When Zr3Ni3Sb4 (space group I-43d) (at 2.5 GPa) is calculated with DFT-r2SCAN, the unit-cell parameter a is 9.037 Å, the calculated density is 8.432 g/cm³, the mean nearest-neighbour distance is 2.594 Å, the smallest first-neighbour distance of zirconium is 2.767 Å, the distance from zirconium to the furthest atom in its first coordination sphere is 3.144 Å and the volume change is -1.842 %. Experiment gives Zr3Ni3Sb4 (I-43d) at ambient pressure a = 9.062 Å (295 K, diffraction). We ran DFT-PBEsol on ordered GaP0.25Sb0.75 (space group Cm) and found that its unit-cell parameter a is 15.60 Å, its lattice parameter b is 4.192 Å, its c-axis lattice parameter is 7.258 Å, its calculated density is 5.332 g/cm³, its mean nearest-neighbour distance is 2.508 Å and its lattice parameter β (conventional cell) is 117.6 degrees. We ran DFT-r2SCAN on Na3BN2 (space group P21/c) and found that its unit-cell parameter a is 5.673 Å, its lattice parameter b is 7.869 Å, its c-axis lattice parameter is 7.808 Å, its calculated density is 2.203 g/cm³, its mean nearest-neighbour distance is 1.890 Å and its lattice parameter β (conventional cell) is 111.2 degrees. Experimentally, Na3BN2 (P21/c) has a = 5.724, b = 7.944, c = 7.893 Å (X-ray powder diffraction, on the paper's own axes) and a density of 2.15 g/cm³ (monoclinic, X-ray density from lattice parameters). When PbSn2Se3 (space group P-3m1) (-1.5% uniaxial strain along [0001]) is calculated with DFT-PBEsol, the unit-cell parameter a is 4.260 Å, the c-axis lattice parameter is 10.25 Å, the calculated density is 7.024 g/cm³, the mean nearest-neighbour distance is 2.984 Å, the smallest first-neighbour distance of selenium is 2.972 Å and the distance from selenium to the furthest atom in its first coordination sphere is 3.038 Å. When In2SbBi (space group P4mm) (+0.75% biaxial strain in the (001) plane) is calculated with PBE+D3(BJ), the unit-cell parameter a is 4.928 Å, the c-axis lattice parameter is 14.11 Å, the calculated density is 8.146 g/cm³, the mean nearest-neighbour distance is 3.076 Å, the smallest first-neighbour distance of antimony is 3.036 Å and the distance from antimony to the furthest atom in its first coordination sphere is 3.060 Å. When Ga3Nb3N8 (space group Pm) is calculated with DFT-PBE, the unit-cell parameter a is 8.183 Å, the lattice parameter b is 3.347 Å, the c-axis lattice parameter is 8.242 Å, the calculated density is 4.963 g/cm³, the mean nearest-neighbour distance is 1.938 Å and the lattice parameter β (conventional cell) is 117.2 degrees. We ran DFT-PBEsol on ScInO3 (space group R3c) (-2.4% biaxial strain in the (0001) plane) and found that its unit-cell parameter a is 5.270 Å, its c-axis lattice parameter is 14.78 Å, its calculated density is 5.822 g/cm³, its mean nearest-neighbour distance is 2.048 Å, its smallest first-neighbour distance of scandium is 2.034 Å and its distance from scandium to the furthest atom in its first coordination sphere is 2.176 Å. When In2Ga3AlN6 (space group Cm) (+1.5% biaxial strain in the (100) plane) is calculated with DFT-PBEsol, the unit-cell parameter a is 17.07 Å, the lattice parameter b is 3.325 Å, the c-axis lattice parameter is 5.757 Å, the calculated density is 5.934 g/cm³, the mean nearest-neighbour distance is 1.957 Å and the smallest first-neighbour distance of indium is 2.096 Å. When C15 CaPd2 (at 12 GPa) is calculated with DFT-r2SCAN, the unit-cell parameter a is 7.449 Å, the calculated density is 8.130 g/cm³, the mean nearest-neighbour distance is 2.785 Å, the smallest first-neighbour distance of palladium is 2.633 Å, the distance from palladium to the furthest atom in its first coordination sphere is 2.633 Å and the volume change is -8.772 %. In experiments on CaPd2 (Fd-3m) at ambient pressure, a = 7.665 Å (powder). We ran DFT-PBE on CoNiSi4 (space group R-3m) and found that its unit-cell parameter a is 3.802 Å, its c-axis lattice parameter is 37.40 Å, its calculated density is 4.893 g/cm³ and its mean nearest-neighbour distance is 2.301 Å. We ran DFT-PBE on SiO2 (space group P6222) (-1.2% biaxial strain in the (0001) plane) and found that its unit-cell parameter a is 5.046 Å, its c-axis lattice parameter is 5.667 Å, its calculated density is 2.395 g/cm³, its mean nearest-neighbour distance is 1.620 Å, its smallest first-neighbour distance of oxygen is 1.620 Å and its distance from oxygen to the furthest atom in its first coordination sphere is 1.620 Å. In experiments on unstrained SiO2 (β-quartz, P6222), a = 5.01, c = 5.47 Å (high-temperature phase) and the density is 2.53 g/cm³ (high-temperature phase). We ran DFT-PBE on 18R-zinc sulfide (space group R3m) (+1.5% biaxial strain in the (0001) plane) and found that its unit-cell parameter a is 3.907 Å, its c-axis lattice parameter is 56.16 Å, its calculated density is 3.923 g/cm³, its mean nearest-neighbour distance is 2.363 Å, its smallest first-neighbour distance of sulfur is 2.361 Å and its distance from sulfur to the furthest atom in its first coordination sphere is 2.381 Å. When unstrained ZnS (21R, R3m) is measured, a = 3.82, c = 65.52 Å (hexagonal axes). When unstrained ZnS (phase not stated) is measured, the density is 4.09 g/cm³ (300 K). When ordered Zr0.5Ti0.5O2 (space group P21/m) (-1.5% biaxial strain in the (100) plane) is calculated with DFT-PBE, the unit-cell parameter a is 5.388 Å, the lattice parameter b is 3.408 Å, the c-axis lattice parameter is 7.303 Å, the calculated density is 5.138 g/cm³, the mean nearest-neighbour distance is 1.965 Å and the smallest first-neighbour distance of oxygen is 1.924 Å. In experiments on unstrained Zr0.5Ti0.5O2 (orthorhombic, Pbcn), the density is 5.06 g/cm³. We ran DFT-PBEsol on ordered Al0.25Ga0.75N (space group P3m1) and found that its unit-cell parameter a is 3.165 Å, its c-axis lattice parameter is 10.28 Å, its calculated density is 5.440 g/cm³, its mean nearest-neighbour distance is 1.925 Å, its smallest first-neighbour distance of gallium is 1.937 Å and its distance from gallium to the furthest atom in its first coordination sphere is 1.959 Å. When a 2D sheet of tin monoxide is calculated with DFT-PBE, the unit-cell parameter a is 3.849 Å, the mean nearest-neighbour distance is 2.257 Å and the separation of the outermost nuclei along the surface normal is 2.359 Å. We ran DFT-PBEsol on In4NP2As (space group R3m) and found that its unit-cell parameter a is 4.033 Å, its c-axis lattice parameter is 39.92 Å, its calculated density is 5.405 g/cm³ and its mean nearest-neighbour distance is 2.413 Å. We ran DFT-PBEsol on double perovskite strontium magnesium tungstate (space group I4/m) and found that its unit-cell parameter a is 5.556 Å, its c-axis lattice parameter is 7.970 Å, its calculated density is 6.472 g/cm³, its mean nearest-neighbour distance is 2.070 Å, its smallest first-neighbour distance of oxygen is 1.923 Å and its distance from oxygen to the furthest atom in its first coordination sphere is 2.058 Å. Experimentally, it has a = 5.585, c = 7.946 Å (powder X-ray diffraction). We ran PBE+U on MgTiCrO5 (space group P-1) and found that its unit-cell parameter a is 5.276 Å, its lattice parameter b is 5.975 Å and its c-axis lattice parameter is 7.120 Å. When NaPb3 (space group P4/mmm) is calculated with DFT-r2SCAN, the unit-cell parameter a is 4.832 Å, the c-axis lattice parameter is 5.005 Å, the calculated density is 9.158 g/cm³, the mean nearest-neighbour distance is 3.417 Å, the smallest first-neighbour distance of sodium is 3.417 Å and the distance from sodium to the furthest atom in its first coordination sphere is 3.479 Å. When AlBAs2 (space group R3m) (+1.5% uniaxial strain along [0001]) is calculated with DFT (LDA), the unit-cell parameter a is 3.644 Å, the c-axis lattice parameter is 18.78 Å, the calculated density is 4.330 g/cm³, the mean nearest-neighbour distance is 2.175 Å, the smallest first-neighbour distance of arsenic is 2.074 Å and the distance from arsenic to the furthest atom in its first coordination sphere is 2.482 Å. We ran DFT-PBE on ordered LiTa0.5Nb0.5O3 (space group R3) (+2% biaxial strain in the (0001) plane) and found that its unit-cell parameter a is 5.292 Å, its c-axis lattice parameter is 13.81 Å, its calculated density is 5.706 g/cm³, its mean nearest-neighbour distance is 1.958 Å, its smallest first-neighbour distance of tantalum is 1.917 Å and its distance from tantalum to the furthest atom in its first coordination sphere is 2.120 Å. When YCo4Ni (space group P-6m2) is calculated with DFT-PBE, the unit-cell parameter a is 4.901 Å, the c-axis lattice parameter is 3.960 Å, the calculated density is 7.727 g/cm³ and the mean nearest-neighbour distance is 2.498 Å. We ran DFT-PBEsol on TaNbO5 (space group C2/m) (at 6 GPa) and found that its unit-cell parameter a is 7.605 Å, its lattice parameter b is 7.638 Å, its c-axis lattice parameter is 6.810 Å, its calculated density is 6.275 g/cm³, its mean nearest-neighbour distance is 1.903 Å and its smallest first-neighbour distance of oxygen is 1.873 Å. We ran DFT-PBEsol on TaMn3Zn4 (space group Cmmm) (+1.5% biaxial strain in the (100) plane) and found that its unit-cell parameter a is 7.043 Å, its lattice parameter b is 11.10 Å, its c-axis lattice parameter is 2.765 Å, its calculated density is 9.333 g/cm³, its mean nearest-neighbour distance is 2.585 Å and its smallest first-neighbour distance of tantalum is 2.611 Å.